Computed values

Formula, Space group, Case, Method, Remark, Result, expt.
LiFeAs (lithium iron arsenide), #129, "arsenic-site tin, on 1 of 8 sublattice sites", PET-OMat-S (machine-learned potential), -, substitution energy 1.28 eV, -
ordered Hf₀.₅Ti₀.₅Cl₄, #2, -, PBE+D3(BJ), doubtful, hole effective mass (harmonic mean over directions) 1.924 m0, -
ordered InSe₀.₇₅S₀.₂₅, #221, -, LDA, -, formation energy from the elements -0.48 eV/atom, -
CO₂ (carbon dioxide), #180, -, MACE-MPA-0 (machine-learned potential), -, formation energy from the elements -0.72 eV/atom, -
alpha-quartz silicon(IV) oxide, #152, "(0001) slab, 5.4 Å thick layer", PBEsol, -, ionization energy 8.27 eV, SiO2 (amorphous): ionisation energy = 9.4 eV
CuAlTe2, I-42d, "(110) surface, 10.8 Å film", RPBE, doubtful: it includes the strain energy of another functional's geometry, surface energy per unit area 0.22 J m-2, -
AgAu₂, #71, "(010) slab, 8.2 Å thick layer", MACE-MPA-0 (machine-learned potential), -, surface energy per unit area 0.84 J m-2, -
1T-HfSe2, P-3m1, "sheet, 1 layer", HSE06@PBE, -, calculated band gap Eg 1.30 eV, "bulk HfSe2 (1T octahedral layered, P-3m1): band gap = 1.13 eV"